First-principles data

With optB86b-vdW, we obtain for L12 PtPd3 [Pm-3m] (-3% biaxial strain in the (001) plane, other dimensions held) a computed VBM–CBM gap of 0.00 eV.

Calculations on AgAu₅Pt₂ [I4/mmm, no. 139] (uniaxial strain ε = -2% along [110]) with PET-OMAD-S (machine-learned potential) yield an E_strain of 1.053 meV atom⁻¹ and an axial stress under uniaxial loading (tensile positive) of -1.025 GPa.

Calculations on BeHgMgS₃ [Imm2, no. 44] with DFT (LDA) yield a directional harmonic mean hole mass ⟨1/mh*⟩⁻¹ of 0.443 m_0.

Calculations on BiNa₂Te₄Y [P2/m, no. 10] (+2% biaxial (100) strain at constant perpendicular cell length) with DFT-PBEsol yield an E_strain of 5.118 meV atom⁻¹ and a mean in-plane stress σ∥ (positive = tensile) of 1.245 GPa.

Calculations on zirconium ditelluride [C2/m, no. 12] with DFT (r2SCAN) (remark: without LO-TO splitting) yield a highest Γ-point phonon frequency of 217 cm-1.

With rVV10, we obtain for BaO₆SSe [R3, no. 146] (under biaxial strain of -0.8% in the (0001) plane) a wavenumber of the lowest-lying optical phonon at the Brillouin zone centre (negative if imaginary) of 68.27 cm-1.

With r2SCAN+SOC, we obtain for barium hexafluorostannate [R3̄, no. 148] a formation enthalpy of -3.37 eV/atom.

With DFT (LDA), we obtain for Au₂GaHf [P4/mmm, no. 123] a computed VBM–CBM gap of 0.00 eV.

Calculations on MnP-type tungsten phosphide [Pnma, no. 62] (uniaxial strain ε = -1% along [100]) with DFT (r2SCAN) yield a room-temperature resistivity of 39.0 micro-ohm cm. As measured, unstrained WP (orthorhombic MnP-type (B31), Pnma) has a resistivity of 40 μΩ cm (single crystal, 295 K, four-probe resistivity).

Calculations on C₆TaTi₅ [P3̄m1, no. 164] with hybrid DFT (HSE06) (remark: doubtful: it includes the strain energy of another functional's geometry) yield a formation enthalpy of -1.00 eV/atom.

Calculations on scandium monosulfide [P6̄m2, no. 187] with DFT (LDA) yield an electronic density of states near the Fermi level (within about 0.2 eV) of 1.320 states/eV per atom and a mean Fermi velocity ⟨vF⟩ of 2.240 10⁵ m/s.

Calculations on MgZn4SSe4 [I-4m2] (-1% uniaxial strain along [001]) with hybrid DFT (HSE06) yield a wavenumber of the lowest-lying optical phonon at the Brillouin zone centre (negative if imaginary) of 50.39 cm-1.

With GLLB-SC, we obtain for As₄OsRu [P2/m, no. 10] a computed VBM–CBM gap of 0.81 eV.

With DFT (LDA), we obtain for Cu₂LaSi₃ [P6/mmm, no. 191] a formation enthalpy of -0.30 eV/atom.

With DFT-PBEsol, we obtain for MgAg6Al [P-6m2] (remark: without LO-TO splitting) a highest Γ-point phonon frequency of 239 cm-1.

With PBEsol+DMFT, we obtain for Br₂Cl₄TiY [P1, no. 1] a computed VBM–CBM gap of 0.77 eV.